Calculated properties

We ran DFT (r2SCAN) on Ca6V2N6H [R-3] and found that its energy above the convex hull is 0.0 meV atom⁻¹, its cohesive energy is 4.77 eV/atom and its density is 3.22 g cm⁻³. We ran DFT (r2SCAN) on orthorhombic CsLiCeO3 [Cmcm] and found that its energy spacing of the two uppermost valence bands is 0.13 eV. We ran DFT (r2SCAN) on Hf5CuSb3 [P63/mcm] and found that its mean Bader effective charge QB of Hf is 1.18 e, its mean Bader effective charge QB of Cu is -1.27 e and its mean Bader effective charge QB of Sb is -1.55 e. When V2F7 [P21] is calculated with r2SCAN+U, the average volume per atom is 14 Å³/atom. We ran DFT (r2SCAN) on rhombohedral TiCo3 [R-3m] and found that its average volume per atom is 12 Å³/atom. Experiment gives TiCo3 (Pm-3m) a volume of 11.80 Å³/atom (diffraction). We ran r2SCAN+rVV10 on BiPaS4 [C2/m] and found that its mean Bader effective charge QB of Bi is 1.39 e, its mean Bader effective charge QB of Pa is 2.33 e and its mean Bader effective charge QB of S is -0.93 e. We ran DFT (r2SCAN) on cubic La12SnSi6 [Im-3] and found that its reflectance (λ = 450 nm) is 49 %, its reflectance (λ = 550 nm) is 56 %, its reflectance (λ = 633 nm) is 56 % and its reflectance (λ = 650 nm) is 56 %. We ran DFT (r2SCAN) on orthorhombic SrAu2ZnGe [Imm2] and found that its imaginary part of the interband dielectric function at 3 eV is 10 and its imaginary part of the interband dielectric function at 5 eV is 5.0. When Sc3Co [Cmcm] is calculated with DFT (r2SCAN), the net spin moment is 0.0 μ_B/atom. We ran DFT (r2SCAN) on ScPd3Sn [Cmcm] and found that its imaginary part of the interband dielectric function at 0.5 eV is 41, its imaginary part of the interband dielectric function at 0.75 eV is 22, its imaginary part of the interband dielectric function at 1 eV is 25, its imaginary part of the interband dielectric function at 1.25 eV is 19, its imaginary part of the interband dielectric function at 1.5 eV is 13 and its imaginary part of the interband dielectric function at 2 eV is 14. When cubic UAu2In [Fm-3m] is calculated with DFT (r2SCAN), the mean Bader effective charge QB of U is 1.67 e, the mean Bader effective charge QB of Au is -1.01 e and the mean Bader effective charge QB of In is 0.36 e. We ran DFT (r2SCAN) on rhombohedral Mg4Pt3 [R-3m] and found that its mean Mg Bader volume is 5.9 Å³ and its mean Pt Bader volume is 32.6 Å³. When tetragonal Ta2VPtN [P4/mmm] is calculated with DFT (r2SCAN), the N 2p orbital occupancy per atom is 4.1 and the band center ε_2p − EF of occupied N states is -6.83 eV. When orthorhombic Mg6AlBi [Amm2] is calculated with DFT (r2SCAN), the Al 3p PDOS at EF (states/eV/Al atom) is 0.51, the Bi 6s PDOS at EF (states/eV/Bi atom) is 0.031 and the Bi 6p PDOS at EF (states/eV/Bi atom) is 0.30. When monoclinic La2Ir2Sn [C2/c] is calculated with DFT (r2SCAN), the mean La Bader volume is 21.8 Å³, the mean Ir Bader volume is 25.3 Å³ and the mean Sn Bader volume is 24.5 Å³. When monoclinic CuClF10 [P21/c] is calculated with r2SCAN+rVV10, the stiffness matrix element C44 is 8.0 GPa, the stiffness matrix element C55 is 5.8 GPa, the stiffness matrix element C66 is 8.6 GPa, the stiffness matrix element C15 is -1.3 GPa, the stiffness matrix element C25 is 2.8 GPa and the stiffness matrix element C35 is -0.8 GPa.